Ga2S2Te (space group R3m), cell parameters taken from Sb2S2Te by r2SCAN+rVV10 -> average distance from each atom to its closest neighbor 2.651 Å, Ga-site bond length averaged over the 6 nearest neighbours 2.728 Å
Li4NI (space group R-3m), cell parameters taken from Li4NBr by DFT (PBEsol) -> lowest q = 0 optical phonon frequency ν_opt (minus sign if imaginary) 127.7 cm-1
Mg4Ag3In (space group P4/mmm) by hybrid DFT (HSE06) -> cell volume per atom 19.5 Å³ per atom
BaLa2S4 (space group Fd-3m) by DFT (r2SCAN) -> density 3.817 g/cc, average distance from each atom to its closest neighbor 2.924 Å, length of lattice vector a 12.37 Å, average bond length from S to its 4 closest atoms 2.936 Å [measured: BaLa2S4 (Th3P4 type, I-43d): density = 5.09 g/cm³ (X-ray density)]
chromium disilicide (space group Fddd), (001) plane strained biaxially by +3% by AM05 (remark: without LO-TO splitting) -> highest-frequency Γ mode without LO–TO splitting 522 cm-1 [measured: unstrained CrSi2 (P6422): highest zone-centre phonon = 456 cm⁻¹ (single crystal, 295 K, circularly polarised Raman)]
Ti2HfBi (space group P4/mmm) by DFT (PBEsol) -> lowest q = 0 optical phonon frequency ν_opt (minus sign if imaginary) 100.5 cm-1
Rb2CaCl2I2 (space group I4/mmm) by DFT (PBEsol) -> ε(0) 8.2
In2Al3N5 (space group R3m), pressure: 15 GPa by GW (G₀W₀@HSE06) -> calculated energy gap 2.74 eV